The (110) surface of chalcopyrite AgInS2 (space group I-42d) (6.2 Å film) was studied in HSE06@PBE, where its calculated band gap equals 2.51 eV. Experiment gives bulk AgInS2 (I-42d) a band gap of 1.87 eV (300 K). Within revPBE, a film, in (001) orientation, of aluminium nitride (~10 Å thick, outermost Al replaced by In) is found to have an electron affinity of 1.60 eV. Within PBEsol, Ga2Na2SiGe3O12 (space group #1) is found to have an energy of mixing from NaGaSi2O6 and NaGaGe2O6 in the C2/c structure of 2.493 meV/atom. Within PBE, N substituting for O (next to 2 Nb) in TaNbO5 (space group P2/m) (1 in 20) is found to have a net spin moment of the cell of 0.999 μB. a zinc-blende SnGe(110) slab (slab thickness 10.8 Å, H-passivated) was studied in PBEsol, where its ionization potential equals 4.39 eV. Within PBEsol, GaLiSi (space group #216) (remark: doubtful) is found to have a lattice constant a of 5.862 Å, a mean distance to the nearest neighbour of 2.538 Å and a mean distance from Si to its 4 nearest neighbours of 2.538 Å. Measurements on it find a = 6.091 Å (diffraction). Within r2SCAN, a 2D form of HfSTe is found to have a lattice constant a of 3.787 Å, a lattice constant b of 6.563 Å, a mean distance to the nearest neighbour of 2.654 Å, a height between the outermost atoms of 3.747 Å and a mean distance from Te to its 3 nearest neighbours of 2.880 Å. The (100) surface of SnSi2 (space group I-4m2) (8.3 Å film, hydrogen-capped) was studied in LDA (remark: doubtful: it includes the strain energy of another functional's geometry), where its surface energy relative to the bulk and H2 molecules equals 0.098 J/m². Within PBE, a W5Ti(010) slab (space group #65) (20.2 Å thick film) is found to have a calculated band gap of 0.00 eV. Within MACE-MPA-0 (machine-learned potential), a WCoP(010) slab (space group #62) (3.8 Å thick film) is found to have a surface energy of 2.23 J/m². Within SCAN, a 2D form of Sb4Se3Te3 (space group #12) (thickness 1 layer) is found to have a mean electron mass of 0.11 electron masses. AlTaHfC (space group #164) was studied in r2SCAN, where its density of states within about 0.4 eV of the Fermi level equals 0.308 states/eV per atom. Within PBE, the (0001) surface of TiC (space group P63/mmc) (17.2 Å film) is found to have a calculated band gap of 0.00 eV. Within r2SCAN, a ZrHf4C5(100) slab (space group #12) (4.7 Å thick film) is found to have a density of states within about 0.2 eV of the Fermi level of 0.798 states/eV per atom. Within r2SCAN, a HgPt3(111) slab (space group #221) (4.6 Å thick film) is found to have a work function of 5.16 eV. TiHf4S10 (space group #12) was studied in PBE+D3(BJ), where its lattice constant a equals 30.77 Å, its lattice constant b equals 3.559 Å, its lattice constant c equals 5.712 Å, its density equals 5.748 g/cm³, its mean distance to the nearest neighbour equals 2.496 Å and its β of the conventional cell equals 90.04 °.